Simulation summary

Crystal & Space group & Case & Functional & V/N [Å^3/atom] & experiment \\
\hline
Zr3WRu2Si3 & Amm2 & +1.5% biaxial strain in the (100) plane & PBEsol & 16.0 & - \\
hexagonal HfN₂W & P6̄m2, hexagonal & at 8 GPa & r2SCAN & 10.6 & - \\
monoclinic O₆TiWZn & Cm, monoclinic & -1% axial strain in the [100] direction & PET-OMat-S+D3(BJ) (machine-learned potential) & 11.9 & - \\
rhombohedral CoNi₃ & R3̄m, rhombohedral & (0001) in-plane biaxial strain of -1.5% & EAM (force field) & 10.8 & - \\
trigonal AgAuSn₂ & P3̄m1, trigonal & - & PBE & 23.9 & - \\
monoclinic ordered Sn₀.₂₅Ge₀.₅Si₀.₂₅O₂ & C2/m, monoclinic & (001) in-plane biaxial strain of -3% & rigid-ion Morse (force field) & 9.4 & - \\
9R-zinc sulfide & - & - & MACE-MPA-0 (machine-learned potential) & 20.2 & ZnS (8-layer polytype, P63mc): volume 19.71 Å³/atom (diffraction) \\
cubic Cs₂F₆Pd & Fm3̄m, cubic & +1% axial strain in the [111] direction & PET-OMAD-S (machine-learned potential) & 20.2 & unstrained Cs2F6Pd (Fm-3m): volume 20.25 Å³/atom (diffraction) \\